DFT results

Within PBE+D3(BJ), WSe3 [Pm-3m] is found to have an E_f of 0.3 eV atom⁻¹. hcp chromium [P63/mmc] was studied in DFT-PBEsol (remark: doubtful), where its ΔE vs. BCC equals 419.9 meV/atom. Within DFT (LDA), Co1 Cu2 Ni1 [Pmm2] (+1.5% axial strain in the [001] direction) is found to have a magnetic moment per atom of 0.5 μB/atom. Ca2 Cd1 Ge1 [Fmmm] (+2% axial strain in the [001] direction) was studied in revPBE, where its calculated band gap Eg equals 0.0 eV. Al1 As1 B1 Sb1 [R3m] was studied in PET-OMAD-S (machine-learned potential), where its average volume per atom equals 20 Å^3/atom. Within PET-OMat-S (machine-learned potential), Hg3 Ni4 Sn3 [P2/m] is found to have an average volume per atom of 18 Å^3/atom. Experiment gives unstrained Ba5 P4 (Pnma) a volume of 32.10 Å³/atom (diffraction). Within CHGNet 0.3.0+D3(BJ) (machine-learned potential), Ba5 P4 [Pnma] (+1.6% axial strain in the [001] direction) (remark: doubtful) is found to have an average volume per atom of 32 Å^3/atom. Al4 O8 Sn1 [C2/m] was studied in SevenNet-0 (machine-learned potential), where its average volume per atom equals 11 Å^3/atom.